Simulation summary

Calculations on the B<sub>i</sub><sup>0</sup> defect in Co<sub>2</sub>NiGe<sub>2</sub> (P3m1, #156) (supercell of 30 atoms) with optB88-vdW yield a density of states within about 0.4 eV of the Fermi level of 0.775 states/eV per atom.

Calculations on Ag<sub>3</sub>Li (Pm-3m, #221) with PBEsol (remark: doubtful: the cell and its end members may not have kept one structure) yield an energy of mixing from Li and Ag in the Fm-3m structure of -129.4 meV/atom.

With revPBE, we obtain for WC-type MoP(11-20) surface (6.4 Å slab) a density of states within about 0.2 eV of the Fermi level of 0.727 states/eV per atom.

With PBEsol, we obtain for InGaAsSb(11-20) surface (R3m, #160) (4.3 Å slab) an ionization energy of 4.98 eV.

In the lab, Si3N4 (phase not stated) shows a mean surface energy of 1.8 J/m² (clean powder). With PBEsol+D3(BJ), we obtain for beta-Si<sub>3</sub>N<sub>4</sub>(0001) surface (P6<sub>3</sub>/m, #176) (5.8 Å slab) (remark: doubtful: it includes the strain energy of another functional's geometry) a surface energy of 3.27 J/m2.

Calculations on Ga<sub>2</sub>CoRu(110) surface (P4/mmm, #123) (8.2 Å slab) with LDA yield a density of states at the Fermi level of 0.948 states/eV per atom.

Calculations on Pb<sub>2</sub>SnS<sub>3</sub>(100) surface (Immm, #71) (8.3 Å slab) with PBEsol yield a mean distance to the nearest neighbour of 2.664 Å, a distance between the film's outermost nuclei of 6.403 Å and a shortest distance between two atoms of 2.604 Å.

Calculations on Al<sub>3</sub>YN<sub>4</sub>(100) surface (C2/m, #12) (14.8 Å slab) with HSE06@PBE yield an ionization energy of 4.43 eV.

With HSE06, we obtain for a free-standing 2D crystal of In<sub>2</sub>SeS (remark: doubtful) an ionization energy of 6.62 eV.

As measured, Ag (P63/mmc) has a volume of 17.81 Å³/atom (diffraction). Calculations on 2H-Ag with PBEsol yield a volume of 16.7 Å³/atom.

Calculations on Sn<sub>2</sub>NbS<sub>6</sub> (P-3m1, #164) with PBE+D3(BJ) yield a lattice constant a of 3.557 Å and a lattice constant c of 17.29 Å.

Calculations on the B<sub>Si</sub> defect (site 5 of 11) in PbSi<sub>11</sub> (P3m1, #156) (1 out of 44) with PBEsol yield a density of states within about 0.4 eV of the Fermi level of 0.085 states/eV per atom.

When KLuF4 (phase not stated) is measured, the density is 5.2 g/cm³. Calculations on potassium lutetium fluoride (KLuF4) (R-3m) with PBEsol yield a lattice constant a of 3.913 Å, a lattice constant c of 20.68 Å, a density of 5.269 g/cm³, a mean distance to the nearest neighbour of 2.261 Å and a shortest distance between two atoms of 2.112 Å.

Calculations on SnGeSSe (R3m) with PET-OMAD-S (machine-learned potential) yield a lowest optical phonon at the zone centre (negative if imaginary) of 67.76 cm⁻¹.

With PBE, we obtain for a neutral Na-on-Ta antisite in Na2TaNbO6 (R-3) (40-atom cell) a net spin moment of the cell of 4 μB and a largest spin moment on one atom of 0.377 μB.

Measurements on AlN (F-43m) find a band gap of 5.34 eV (zinc blende, indirect). Calculations on AlN (F-43m) with HSE06+D3(BJ) yield a calculated widest gap near the Fermi level of 4.552 eV and a calculated gap between filled and empty levels of 4.552 eV.

With r2SCAN, we obtain for a neutral Al interstitial in NiAs-type AlAs (P63/mmc) (72-atom cell) a largest shift of a host atom of 0.358 Å.

With r2SCAN+D3(BJ), we obtain for a free-standing 2D crystal of GeAsSe (Pnna, #52) (3-layer-thick film) an electron affinity of 3.80 eV.

Experiment gives ZnSiO3 (phase not stated) a formation enthalpy of -1260 kJ/mol, or -2.612 eV/atom (298 K). Calculations on ZnSiO<sub>3</sub> (R32, #155) with PBE yield an energy of formation of -2.02 eV/atom.

With PBEsol, we obtain for the v<sub>O</sub><sup>0</sup> defect (next to 1 Mg and 3 Zn) in ZnMgO<sub>2</sub> (P3m1, #156) (relative to the pure elements, supercell of 36 atoms) a defect formation energy of 4.31 eV.

With PBE, we obtain for the v<sub>O</sub><sup>0</sup> defect in argutite (GeO<sub>2</sub>) (supercell of 24 atoms) a mean outward shift of the defect site's first shell of neighbours of -0.036 Å and a largest shift of a host atom of 0.106 Å.

With LDA, we obtain for the v<sub>Se</sub><sup>0</sup> defect (site 1 of 6) in Hf<sub>4</sub>SSe<sub>6</sub>Te (Pm, #6) (supercell of 24 atoms) (remark: doubtful: the moment doesn't fit the electron count, so bands are partly filled on this k-mesh) a net spin moment of the cell of 1.379 μB and a largest spin moment on one atom of 0.343 μB.

Calculations on NbTaSc<sub>2</sub>N<sub>4</sub>(11-20) surface (P-6m2, #187) (7.7 Å slab) with PBE yield a surface energy of 2.81 J/m2.

With LDA, we obtain for TaZrC<sub>2</sub> (P4/mmm, #123) a calculated band gap of 0.00 eV.